DFT results

PET-OMat-S (machine-learned potential) predicts that Cu2ZnGeSe4 in Fmm2, no. 42 has a volume of 22.5 Å³/atom. In experiments on Cu2ZnGeSe4 (I-42m), the volume is 21.73 Å³/atom (diffraction). DFT (PBEsol) predicts that Ti6WCo5 in Immm, no. 71 has a volume of 13.1 Å³/atom. DFT (PBEsol) predicts that HgPbO3 in R-3, no. 148 has a volume of 14.5 Å³/atom. r2SCAN meta-GGA gives Ta4Mo in R-3m a volume of 17.5 Å³/atom. r2SCAN meta-GGA gives CoAsP in P21/c, no. 14 a volume of 14.1 Å³/atom. DFT (PBEsol) gives CuMoO4-III in P-1 (remark: not the ground state) a volume of 11.0 Å³/atom. Experiment gives it a volume of 11.13 Å³/atom (diffraction). HSE06 hybrid DFT gives In3Ga2As4Sb in Cm a volume of 27.3 Å³/atom. r2SCAN meta-GGA predicts that V2MoAl in Ama2, no. 40 has a volume of 14.2 Å³/atom. PET-OMat-S (machine-learned potential) gives NiCu2Ru6 in Immm, no. 71 a volume of 13.1 Å³/atom. r2SCAN+SOC gives Sc6Te3S2 in C2 a volume of 23.5 Å³/atom. SevenNet-l3i5 (machine-learned potential) gives Cu2TlInTe4 in C2, no. 5 a volume of 31.8 Å³/atom. HSE06 hybrid DFT gives Mg2CdSe3 in Cc a volume of 27.1 Å³/atom.